Calculated properties

body-centered tetragonal indium | PET-OMat-S (machine-learned potential) | V/N: 28 Å³/atom [measured: volume = 26.02 Å³/atom (diffraction)]
SnGe5Si10 (space group P1) | DFT-PBEsol | V/N: 22 Å³/atom
berlinite aluminum phosphate (space group No. 152) | SevenNet-0 (machine-learned potential) | V/N: 14 Å³/atom [measured: volume = 12.88 Å³/atom (298 K, diffraction)]
TaTiHf4Nb2Si8 (space group Cmmm) | DFT-PBEsol | V/N: 16 Å³/atom